Q: What does DFT (PBEsol) give for wurtzite InP [P6_3mc, hexagonal] (+4.5% axial strain along [0001] at fixed cross-section) (remark: doubtful: the gap is so narrow that the bands may be inverted)?
A: The reciprocal of the direction-averaged inverse hole effective mass is 0.076 m0.
Measurements on InP (P63mc) find a hole mass of 0.81 m_e (nanostructure, along c, magneto-photoluminescence up to 29 T).